{"compound": "monoclinic C2H12F6N6Ti", "space_group": "C2/m", "method": "rVV10", "calculated smallest valence-to-conduction band gap at the same k-point [eV]": 2.536}
{"compound": "orthorhombic PbCdSnS3", "space_group": "Imm2", "method": "HSE", "calculated smallest valence-to-conduction band gap at the same k-point [eV]": 1.323}
{"compound": "monoclinic C28H32HgO9", "space_group": "C2", "method": "GW (G₀W₀@r²SCAN)", "calculated smallest valence-to-conduction band gap at the same k-point [eV]": 4.494}
{"compound": "Sr2LiZn2Sb3", "space_group": "P63/mmc", "system": "at 0.5 GPa", "method": "B3LYP", "remark": "doubtful", "calculated smallest valence-to-conduction band gap at the same k-point [eV]": 0.359}
{"compound": "orthorhombic cadmium tellurate (CdTeO4)", "space_group": "Pmn21", "method": "PBE0@PBE", "calculated smallest valence-to-conduction band gap at the same k-point [eV]": 3.554}
{"compound": "MgAgAlSe3", "space_group": "Cm", "system": "-3% uniaxial strain along [010], other dimensions held", "method": "evGW0@r²SCAN", "calculated smallest valence-to-conduction band gap at the same k-point [eV]": 2.460}
{"compound": "orthorhombic iodine", "measured": "band gap = 1.3 eV", "method": "evGW0@r²SCAN", "calculated smallest valence-to-conduction band gap at the same k-point [eV]": 2.816}
{"compound": "Cs2InBiI6", "space_group": "R3", "system": "+2.25% shear strain between [1-100] and [0001]", "method": "HSE", "remark": "doubtful: the cells may differ in a second way, such as a distortion that only some of them made, so their differences needn't come from the stated change", "calculated smallest valence-to-conduction band gap at the same k-point [eV]": 0.776, "directionally averaged hole effective mass (harmonic mean) [mₑ]": 0.082}